[PET-MAD-S 1.6+D3(BJ) (machine-learned potential)] InSc₂Y₂N₅ [C2/m]: formation energy = -1.7 eV per atom
[r²SCAN] Si₂CGe [R3m], neutral C monovacancy (V_C), 28 atoms per supercell: density of states within about 0.4 eV of the Fermi level = 0.161 states/eV per atom
[revPBE+D3(BJ)] In₆Te₂Se₃S [Cm], sheet, 2L (remark: doubtful): ionization potential = 5.3 eV
[HSE06@PBE] gallium selenide (GaSe) [P6̄m2], sheet, 3L: ionization potential = 5.7 eV [experimental value: GaSe (P-6m2): ionisation energy 5.4 eV (ultraviolet photoemission in ultrahigh vacuum)]
[SevenNet-l3i5 (machine-learned potential)] W₂HfGeO₈ [Immm] (remark: doubtful: it relaxed to a cell whose proportions differ from the given one's by over 8%): shear modulus (Hill average) = 70.62 GPa, Young's modulus (Hill average) = 191.1 GPa, highest zone-centre vibration of the computed cell = 786.1 cm⁻¹
[GGA-PBEsol] Sn₂SiGe₃ (112̄0) [P3m1], H-passivated thin film, t = 6.3 Å: ionization potential = 4.7 eV
[HSEsol] HgZnTe2 [P3m1], (11-20) surface, 9.0 Å film: ionization potential = 5.8 eV
[PBE+D3(BJ)] copper(I) iodide (CuI) [P3m1], sheet, 1-layer slab: ionization potential = 4.7 eV [experimental value: CuI (F-43m): ionisation energy 5.2 eV]
[GGA-PBE] InSb3Te6 [Cm], sheet, 1 layer: computed band gap = 0.3 eV
[GGA-PBEsol] ordered Sc₀.₆In₀.₄N (110) [I4/mmm], thickness t = 6.8 Å: mean distance to the nearest neighbour = 2.210 Å, distance between the film's outermost nuclei = 4.624 Å, shortest distance between two atoms = 2.164 Å
[GGA-PBEsol] PbCoTh [P6̄2m]: volume = 21 Å³ per atom
[GGA-PBEsol] ScInSi2O7 [C2]: formation energy = -2.8 eV per atom
[r2SCAN+D3(BJ)] MoSeTe [Pnma]: volume = 23 Å³ per atom
[GGA-PBE] Si₂GeN₄ (010) [P2₁/m], thickness t = 5.9 Å: ionization potential = 6.2 eV
[MACE-MPA-0+D3(BJ) (machine-learned potential)] Be2MgZn2O5 [Cm]: shear modulus (Hill average) = 62.31 GPa, Young's modulus (Hill average) = 163.4 GPa, highest zone-centre vibration of the computed cell = 821.5 cm⁻¹, energy of mixing from Be2Zn3O5 and Be2Mg3O5 in the Imm2 structure = -3.894 meV/atom, Poisson's ratio (Hill average) = 0.311, longitudinal speed of sound in a polycrystal = 7.235 km/s
[rVV10] cubic indium phosphide [F4̄3m], neutral P-on-In antisite defect (P_In), in the indium-rich limit, using a cell of 32 atoms (remark: doubtful: it includes the strain energy of another functional's geometry): formation energy = 2.4 eV
[GGA-PBE] molybdenum diphosphide (MoP₂) [Cmc2₁], (010) surface plane, thickness t = 11.2 Å (remark: doubtful: it includes the strain energy of another functional's geometry): surface energy = 1.3 J/m²
[SCAN] AgCo [P6̄m2]: net magnetic moment = 0.9 μB per atom
[PET-OMat-S (machine-learned potential)] RuRh2CoAl4 [P4mm] (remark: without LO-TO splitting): highest zone-center phonon frequency = 391 cm⁻¹
[GGA-PBE] ordered GeS₀.₇₅Se₁.₂₅ (100) [C2], thickness t = 15.3 Å: surface energy = 0.3 J/m²
[PET-OMat-S (machine-learned potential)] V₂TiHfO₈ [Pm]: transverse speed of sound in a polycrystal = 2.636 km/s, elastic Debye temperature = 339.0 K
[PBE+D3(BJ)] HfSSe [P3m1], P substituting for Se (site 1 of 3), 1 in 12: lattice constant a = 3.660 Å, lattice constant c = 17.55 Å, mean distance from the doped site to its 3 nearest neighbours = 2.543 Å, change in volume per atom = -1.473 %
[PET-MAD-S 1.6 (machine-learned potential)] ZnCu₆ (112̄0) [R3̄m], thickness t = 5.1 Å: surface energy = 1.7 J/m²
[GGA-PBE] Ni₂BaP₂ (101) [I4/mmm], thickness t = 3.8 Å: mean distance to the nearest neighbour = 2.363 Å, distance between the film's outermost nuclei = 2.492 Å, shortest distance between two atoms = 2.168 Å